First-principles data

Hg2PI (R3m) by r2SCAN+D4 (remark: doubtful) -> DOS within ~0.2 eV of E_F 0.041 states/eV per atom
NiAg2Al5 intermetallic (Pmm2), (001) in-plane biaxial strain of +1.2% by EAM (force field) (remark: doubtful: it relaxed to a cell whose proportions differ from the given one's by over 8%) -> V/N 16.3 Å^3/atom
boron antimonide (P-6m2) by DFT-LDA (remark: without LO-TO splitting) -> highest Γ-point phonon frequency 734 cm-1
L10 iron platinum, P = 10 GPa by r²SCAN -> magnetization M 1.74 Bohr magnetons per atom [measured: FePt (P4/mmm) at ambient pressure: net moment = 1.7 μB/atom]
WMoS2Se2 (P-6m2), (0001) in-plane biaxial strain of +1.5% by PBE+D3(BJ) -> strain energy per atom 6.262 meV/atom, average in-plane stress (tensile positive) 3.667 GPa
La2Pd3IrGa4 intermetallic (P4mm) by GGA-PBE -> calculated band-gap energy 0.00 eV
KYAg10 intermetallic (P6/mmm) by GGA-PBEsol -> V/N 20.2 Å^3/atom
tantalum tungsten sulfide TaWS4, sheet, +4.5% uniaxial strain along the shortest lattice vector, other dimensions fixed by GGA-PBE -> DOS within ~0.2 eV of E_F 0.379 states/eV per atom, strain energy per atom 22.83 meV/atom, uniaxial stress as force per unit width (positive for tension) 5.020 N/m
cadmium mercury zinc telluride CdHgZnTe3 (Cc) by GGA-PBE -> total energy minus that of the Cm configuration in which 71% of pairs are unlike -0.096 meV/atom
In3AlSb2Bi2 (Cm) by PET-OMat-S (machine-learned potential) -> formation enthalpy -0.03 eV per atom
TaCo3 intermetallic (R-3m), P = 5 GPa by DFT-LDA -> DOS within ~0.4 eV of E_F 1.056 states/eV per atom
tetragonal cesium superoxide by PET-OMAD-S (machine-learned potential) -> V/N 22.1 Å^3/atom [measured: volume = 24.55 Å³/atom (diffraction)]